First-principles data

- tetragonal PtPdNiCo (space group I-4m2): r2SCAN Bader partial charge averaged over Co sites 0.59 e, Bader partial charge averaged over Ni sites 0.29 e, Bader partial charge averaged over Pd sites -0.24 e, Bader partial charge averaged over Pt sites -0.65 e
- YAg3 (space group Pmmn): r2SCAN Y 4d projected DOS at the Fermi level (states/eV per Y atom) 0.86, Ag 4d projected DOS at the Fermi level (states/eV per Ag atom) 0.038
- tetragonal Sn4Pt3RhCa2 (space group P-4m2): r2SCAN imaginary part of the interband dielectric function at 3 eV 7.3, imaginary part of the interband dielectric function at 5 eV 6.8
- orthorhombic KCuCO3F (space group Pmc21): r2SCAN+U average volume per atom 12.8 A^3/atom [experimental value: volume = 12.87 Å³/atom (diffraction)]
- tetragonal PtZn2O4 (space group P4322): r2SCAN effective mass of holes in the a–b plane 4.3 m0, effective mass of holes in the c direction 10 m0
- monoclinic Sn3BiS6 (space group P21/m): r2SCAN+rVV10 (remark: metallic, and in good metals electrons carry most of the heat) Pugh's ratio B/G 2.11, longitudinal elastic wave velocity (vl) 3.30 km/s, transverse sound velocity 1.78 km/s, Debye velocity 1.99 km/s, θD 204 K, lower limit of lattice thermal conductivity 0.45 W m⁻¹ K⁻¹
- monoclinic Mo8WNb2 (space group C2/m): r2SCAN imaginary part of the interband dielectric function at 3 eV 22, imaginary part of the interband dielectric function at 5 eV 21
- rhombohedral Fe17Ho2C3 (space group R-3m): r2SCAN main component Vzz of the EFG tensor at C 0.85 ×10²¹ V/m², EFG asymmetry (C) 0.40
- orthorhombic InZnCu6 (space group Pmm2): r2SCAN average volume per atom 12.9 A^3/atom
- LaO (space group I-43m): r2SCAN+rVV10 average Bader volume of La 35.3 Å³, average Bader volume of O 16.3 Å³
- monoclinic Co2Mg3La2 (space group C2/m): r2SCAN La 5d projected DOS at the Fermi level (states/eV per La atom) 0.64, La 4f projected DOS at the Fermi level (states/eV per La atom) 0.072, Co 3d projected DOS at the Fermi level (states/eV per Co atom) 0.49
- hexagonal Al5C3N (space group P63mc): r2SCAN first-order pressure coefficient of the electronic gap -8.1 meV/GPa, calculated hydrostatic deformation potential of the gap (dE_g/dlnV) 1.43 eV, calculated hydrostatic deformation potential of the lowest direct gap (dE/d ln V) 1.29 eV, modulus of hydrostatic compression 176 GPa